Q: What does WC give for Pd3Ir2NiSi3 (space group Pm)?
A: The density of states within about 0.2 eV of the Fermi level is 0.507 states/eV per atom.

Q: What does PBE give for CaPbHfTiO$_6$ (space group #82)?
A: The volume is 12.9 Å³ per atom.

Task: estimate the PBEsol result for the barium mercury fluoride BaHgF$_4$ (space group #166) (P = 8 GPa).
Answer: change in volume -8.081 %

Q: What does revPBE give for a two-dimensional structure of iridium niobium sulfide IrNbS$_4$ (in the unit cell of TaNbS$_4$)?
A: The ionization potential is 4.87 eV.

Q: What does PET-OMAD-S (machine-learned potential) give for BaSrPI (space group #160)?
A: The shear modulus (Hill average) is 15.68 GPa, the Young's modulus (Hill average) is 39.42 GPa, the elastic constant C11 is 52.02 GPa, the elastic constant C12 is 14.50 GPa, the elastic constant C13 is 17.84 GPa and the elastic constant C33 is 39.64 GPa.

Task: estimate the PBE result for the scandium cobalt boride ScCo$_3$B$_2$ (space group #191) (+1.5% (11-20) biaxial strain).
Answer: volume 10.4 Å³ per atom
As measured, unstrained ScCo3B2 (P6/mmm) has a volume of 10.27 Å³/atom (diffraction).

Q: What does PBE give for CoCd$_2$TeO$_6$ (space group #225) (in the unit cell of CoPb$_2$TeO$_6$)?
A: The calculated band gap is 0.00 eV.

Q: What does LDA give for the lithium titanium oxide Li$_4$TiO$_4$ (space group #63) (remark: doubtful)?
A: The hole mass (harmonic mean over directions) is 2.250 m_e.